Calculated properties

With HSE03, we obtain for tetragonal GeZrO₄ (space group P4̄m2, No. 115) a computed smallest direct gap of 2.167 eV.
With PBE0@PBE, we obtain for monoclinic aluminum gallium nitride AlGa₂N₃ (space group Cc, No. 9) (uniaxial strain ∥ [100]: -0.5%) a computed smallest direct gap of 4.483 eV. In experiments on AlGa2N3 (alloy, P63mc), the band gap is 4.09 eV (film, photoluminescence peak).
Calculations on rhombohedral Li₂GeTeO₆ (space group R3, No. 146) (+1% isotropic strain within the (0001) plane) with PBE+D3(BJ) yield a computed smallest direct gap of 1.719 eV. Experimentally, unstrained Li2GeTeO6 (R3) has a band gap of 4.65 eV (powder, diffuse reflectance).
With HSE06, we obtain for vacancy-ordered double perovskite rubidium hexaiodoplatinate(IV) (+1.5% isotropic strain within the (001) plane) a computed smallest direct gap of 1.218 eV. As measured, unstrained Rb2PtI6 (Fm-3m) has a band gap of 1.33 eV (powder).
With HSE06, we obtain for cubic strontium calcium tin oxide SrCaSn₂O₆ (space group Fm3̄m, No. 225) (at 5 GPa) a computed smallest direct gap of 3.818 eV.
With PBEsol, we obtain for MgZnO2 (space group C2) (-0.75% uniaxial strain along [010]) a computed smallest direct gap of 1.842 eV. Experiment gives MgZnO2 (alloy, P63mc) a band gap of 4.5 eV (film).
With GW (G0W0 from PBE), we obtain for hexagonal bismuth telluride chloride (space group P6₃mc, No. 186) a computed smallest direct gap of 1.853 eV. In experiments on it, the band gap is 0.77 eV (an absorption edge that doping may raise slightly, at 5 K, by infrared transmission, on thin flakes).
Calculations on alpha-trizinc diphosphide (-3% strain along the [110] axis, no transverse cell relaxation) with HSE06@PBE yield a computed smallest direct gap of 0.938 eV. In the lab, unstrained Zn3P2 (tetragonal, P42/nmc) shows a band gap of 1.5 eV (direct).
Calculations on tetragonal zirconium oxide ((110) biaxial strain, ε∥ = -3.6%, ε⊥ = 0) with HSE06@PBE yield a computed smallest direct gap of 5.987 eV. In experiments on ZrO2 (tetragonal, P42/nmc), the smallest direct gap is 5.87 eV (film, nanostructure, 5 nm layers in Al2O3 nanolaminate, Al2O3 absorption subtracted, optical transmission and reflection).
Calculations on AlGaN2 (space group P3m1) with HSE06 yield a computed smallest direct gap of 3.909 eV.
Calculations on orthorhombic Zr₃Si₃N₈ (space group Imm2, No. 44) with PBE yield a computed smallest direct gap of 1.312 eV.
With r²SCAN0, we obtain for orthorhombic LaSO (space group Cmce, No. 64) (uniaxial strain ∥ [100]: -0.75%) a computed smallest direct gap of 4.127 eV.